First-principles data

According to r2SCAN+U, KCuCr2O4 (P-3m1) has a largest atom-resolved magnetic moment of 2.46 Bohr magnetons, a magnetic polarization J of 0.00 T and a ferromagnetic stabilization energy relative to the lowest competing magnetic order of -2 meV per magnetic atom. According to DFT-r2SCAN, AlTa2O6 (Cmmm) has a largest atom-resolved magnetic moment of 0.19 Bohr magnetons, a magnetic polarization J of 0.03 T and a ferromagnetic stabilization energy relative to the lowest competing magnetic order of -6.7 meV per magnetic atom. According to r2SCAN+rVV10, Pb7EuTh8Cl48 (P-3) (remark: the magnetic order is undecided) has a largest atom-resolved magnetic moment of 6.84 Bohr magnetons, a magnetic polarization J of 0.04 T and a ferromagnetic stabilization energy relative to the lowest competing magnetic order of 0.0 meV per magnetic atom. At the DFT-r2SCAN level, ScMn31Si8B12 (Pm) (remark: the magnetic order is undecided) shows a largest atom-resolved magnetic moment of 3.08 Bohr magnetons, a magnetic polarization J of 1.73 T, a magnitude of the spin polarisation of the Fermi-level density of states of 14 % and a ferromagnetic stabilization energy relative to the lowest competing magnetic order of 2 meV per magnetic atom. At the r2SCAN+rVV10 level, CrNbSe5 (P21/m) (remark: the magnetic order is undecided) shows a largest atom-resolved magnetic moment of 2.81 Bohr magnetons, a magnetic polarization J of 0.22 T, a magnitude of the spin polarisation of the Fermi-level density of states of 26 % and a ferromagnetic stabilization energy relative to the lowest competing magnetic order of 1 meV per magnetic atom. According to DFT-r2SCAN, Fe4CoSb4 (I4/m) has a largest atom-resolved magnetic moment of 2.74 Bohr magnetons, a magnetic polarization J of 0.81 T, a magnitude of the spin polarisation of the Fermi-level density of states of 6 % and a ferromagnetic stabilization energy relative to the lowest competing magnetic order of 16.7 meV per magnetic atom. At the BEEF-vdW level, NaGdOs3Si3 (P4/nmm) (remark: the magnetic order is undecided) shows a largest atom-resolved magnetic moment of 6.93 Bohr magnetons, a magnetic polarization J of 0.00 T, a magnitude of the spin polarisation of the Fermi-level density of states of 0.00 % and a ferromagnetic stabilization energy relative to the lowest competing magnetic order of -4 meV per magnetic atom. According to DFT-r2SCAN, CuNi2O4 (Fd-3m) has a largest atom-resolved magnetic moment of 0.82 Bohr magnetons, a magnetic polarization J of 0.17 T and a magnitude of the spin polarisation of the Fermi-level density of states of 100 %. According to DFT-r2SCAN, V6N5 (Cmmm) (remark: the magnetic order is undecided) has a largest atom-resolved magnetic moment of 1.08 Bohr magnetons, a magnetic polarization J of 0.10 T and a magnitude of the spin polarisation of the Fermi-level density of states of 10 %. At the DFT-r2SCAN level, La3SbN (Pnma) (remark: the magnetic order is undecided) shows a largest atom-resolved magnetic moment of 0.15 Bohr magnetons, a magnetic polarization J of 0.04 T and a magnitude of the spin polarisation of the Fermi-level density of states of 15 %. According to r2SCAN+U, harmunite (CaFe2O4) has a largest atom-resolved magnetic moment of 3.97 Bohr magnetons, a magnetic polarization J of 0.00 T and a ferromagnetic stabilization energy relative to the lowest competing magnetic order of -96 meV per magnetic atom. Experimentally, CaFe2O4 (Pnma) has an ordered moment of 4 μB (for Fe, 4.2 K). At the DFT-r2SCAN level, Li2MnTe2 (P-3m1) shows a largest atom-resolved magnetic moment of 4.57 Bohr magnetons, a magnetic polarization J of 0.00 T and a ferromagnetic stabilization energy relative to the lowest competing magnetic order of -4 meV per magnetic atom. According to DFT-r2SCAN, orthorhombic MnAl6 has a largest atom-resolved magnetic moment of 1.63 Bohr magnetons, a magnetic polarization J of 0.00 T and a magnitude of the spin polarisation of the Fermi-level density of states of 0.00 %. According to DFT-r2SCAN, C1b MnPtSb has a largest atom-resolved magnetic moment of 4.13 Bohr magnetons, a magnetic polarization J of 0.81 T, a magnitude of the spin polarisation of the Fermi-level density of states of 43 % and a ferromagnetic stabilization energy relative to the lowest competing magnetic order of 123 meV per magnetic atom. Experiment gives it an ordered moment of 4.02 μB (for Mn, the spin part alone, by x-ray magnetic circular dichroism) and a saturation magnetisation of 0.691 T (bulk value, approximate). According to HSEsol, Ag7MnTiV7O8F32 (P1) (remark: the magnetic order is undecided) has a largest atom-resolved magnetic moment of 4.24 Bohr magnetons and a magnetic polarization J of 0.08 T. At the r2SCAN+rVV10 level, CsTi9AlSn2Bi4 (P-6m2) (remark: the magnetic order is undecided) shows a largest atom-resolved magnetic moment of 0.54 Bohr magnetons, a magnetic polarization J of 0.01 T and a magnitude of the spin polarisation of the Fermi-level density of states of 10 %.